Simulation summary

formula	space group	system	method	remark	result	lab value
cubic Y$_{2}$O$_{3}$	No. 206	point defect La$_{\mathrm{Y}}$ (site 2 of 2), site fraction 1/16	DFT (LDA)	-	calculated largest energy gap near the Fermi level 3.942 eV; calculated electronic gap between occupied and empty levels 3.942 eV	undoped Y2O3 (Ia-3): band gap = 5.6 eV (approximate)
ScGe$_{2}$SbTe$_{5}$	No. 156	point defect Ga$_{\mathrm{Ge}}$ (site 1 of 2), site fraction 1/8	rVV10	-	calculated largest energy gap near the Fermi level 0.421 eV; calculated electronic gap between occupied and empty levels 0.000 eV	-
rock-salt KCl	Fm-3m	-	DFT (PBE)	-	calculated largest energy gap near the Fermi level 5.311 eV; calculated electronic gap between occupied and empty levels 5.311 eV	band gap = 8.7 eV
SrS2	I4/mcm	Br substituting for S, 1 in 16	hybrid DFT (HSE06)	doubtful: a missing or small moment may come from starting with too little spin, or none	calculated largest energy gap near the Fermi level 1.400 eV; calculated electronic gap between occupied and empty levels 0.000 eV; total spin magnetic moment of the cell 0.000 μ_B; maximum spin magnetic moment on a single atom 0.000 μ_B	SrS2 (C2/c): band gap = 2.47 eV (nanostructure, diffuse reflectance)